Calculated properties

YCa5Ge3 in Imm2 | DFT (r2SCAN) | cell volume per atom 29.9 Å³/atom
Nb2Ti2C3 in C2/m | DFT (r2SCAN) | cell volume per atom 12.1 Å³/atom
VSn2La12NaO24 in P1 | DFT (r2SCAN) | cell volume per atom 16.6 Å³/atom
InMg4LiO6 in P4/nmm | r2SCAN+rVV10 | cell volume per atom 9.7 Å³/atom
Ge15OsO32 in C2 | r2SCANh | cell volume per atom 9.2 Å³/atom
BaGeC in Cmcm | DFT (r2SCAN) | cell volume per atom 24.8 Å³/atom
GeSeS in P4_2/nmc | DFT (r2SCAN) | cell volume per atom 25.9 Å³/atom
Nb in Im-3m | DFT (r2SCAN) | cell volume per atom 18.0 Å³/atom [measured: volume 18.56 Å³/atom (diffraction)]
Cd2Sb2O7 (cadmium pyroantimonate) in Fd-3m | DFT (r2SCAN) | cell volume per atom 12.4 Å³/atom
AlPd5Na2I2Cl2 in I4/mmm | r2SCAN+rVV10 | cell volume per atom 22.0 Å³/atom
ScMgLiTe3 in P-31m | r2SCAN+rVV10 | cell volume per atom 25.6 Å³/atom
Sc25Te36 in C2/m | r2SCAN+rVV10 | cell volume per atom 29.3 Å³/atom
MoPb12KS14 in R-3 | r2SCAN+rVV10 | cell volume per atom 25.9 Å³/atom
Bi2Sr9Te6 in P-1 | r2SCAN+rVV10 | cell volume per atom 38.6 Å³/atom
Nb4PS4 in I4/mcm | DFT (r2SCAN) | cell volume per atom 27.9 Å³/atom
Rb3HTe in Pm-3m | r2SCAN+rVV10 | cell volume per atom 34.1 Å³/atom